DFT results

Compound, Symmetry, System, measured, Functional, Remark, Mean atomic volume [Å³ per atom]
tetragonal BaO₂ (barium peroxide), I4₁/amd, -, BaO2 (I4/mmm): volume = 16.33 Å³/atom (diffraction), DFT-PBEsol, doubtful, 24.4
trigonal KAgPtF₆, P312, -, -, PET-OMat-S (machine-learned potential), -, 18.7
triclinic Cu₂ZnGeS₃Te, P1, pressure: 4 GPa, -, DFT-r2SCAN, -, 19.5
Ti5W3CN3, Imm2, -, -, DFT-r2SCAN, -, 12.4
orthorhombic BeCd₃Se₂Te₂, Pmm2, -, -, DFT-r2SCAN, doubtful: two programs disagree under PBEsol, 28.6
K2OsO2F4, C2/m, -, -, DFT-r2SCAN, doubtful: two programs disagree under PBEsol, 14.7
rhombohedral Hf₅C₄O, R3̄m, -, -, DFT-r2SCAN, -, 12.4
orthorhombic In₂GaS, Cmcm, under biaxial strain of -3% in the (010) plane, -, DFT-HSE06, -, 21.8